Calculated properties

Compound & Symmetry & Case & observed & Functional & Remark & Result \\
\hline
WMoS4 & - & sheet & - & DFT (LDA) & - & CBM depth below vacuum 4.18 eV \\
hexagonal lutetium(III) oxide & - & biaxially strained by -0.75% in the (0001) plane & - & LAK & - & strain energy E$_{s}$ 1.573 meV atom⁻¹; average in-plane stress (tensile positive) -2.183 GPa \\
PdMnSbBi & P3m1, #156 & biaxially strained by -1.5% in the (0001) plane & - & DFT-PBEsol & - & magnetization M 0.00 μB/atom \\
Sn$_{2}$S$_{3}$Se & Ima2, #46 & - & - & HSE06@PBE & - & calculated minimum vertical band gap 1.528 eV \\
B$_{3}$Al$_{2}$P$_{3}$As$_{2}$ & Imm2, #44 & - & - & DFT (r2SCAN) & - & volume 15.8 Å³ per atom \\
ZrHfN2 & P4/mmm & on the lattice of ZrTiN2 & - & MACE-MPA-0 (machine-learned potential) & - & incompressibility 397 GPa \\
wurtzite ZnSe & P63mc & +3% biaxial strain in the (0001) plane & unstrained ZnSe (zinc blende, F-43m): highest zone-centre phonon 205 cm⁻¹ (powder, 300 K, Raman scattering) & Stillinger-Weber (force field) & without LO-TO splitting & highest Γ-point phonon frequency 327 cm⁻¹ \\
InGaPSb & R3m, #160 & biaxially strained by -0.5% in the (0001) plane & - & DFT-PBEsol & without LO-TO splitting & highest Γ-point phonon frequency 340 cm⁻¹ \\
HfWO$_{5}$ & Pmn2$_{1}$, #31 & -1% axial strain in the [001] direction & - & DFT-PBE & - & volume 14.5 Å³ per atom \\
NbSi$_{3}$C$_{2}$Ge$_{2}$ & P3m1, #156 & - & - & DFT-PBE & - & electronic DOS in a window of about ±0.2 eV centered on the Fermi energy 0.274 states/eV per atom \\
Bi₂TiMoO₈ & C2 & - & - & WC & doubtful: it includes the strain energy of another functional's geometry & enthalpy of formation -1.99 eV per atom \\
TiHfCN & P4/mmm, #123 & - & TiHfCN (alloy, Fm-3m): Poisson's ratio 0.21 (sound velocity) & DFT (r2SCAN) & - & c$_{13}$ 112.3 GPa; c$_{33}$ 634.5 GPa; c$_{44}$ 199.1 GPa; VRH Poisson's ratio 0.189; isotropic aggregate V$_{P}$ 7.536 km s⁻¹; polycrystalline transverse sound velocity 4.667 km s⁻¹ \\